compound; space group; case; functional; V/N [Å^3/atom]; measured
rhombohedral chromium(III) bromide; -; -0.5% biaxial strain in the (0001) plane; rev-vdW-DF2; 26; unstrained CrBr3 (R-3): volume = 25.74 Å³/atom (diffraction)
AsGa6N5; R32, no. 155; -; r²SCAN+rVV10; 15; -
zinc-blende SiGe; F-43m; -; DFT (PBEsol); 21; -
Al4As3Sb; P3m1, no. 156; -; r2SCAN meta-GGA; 24; -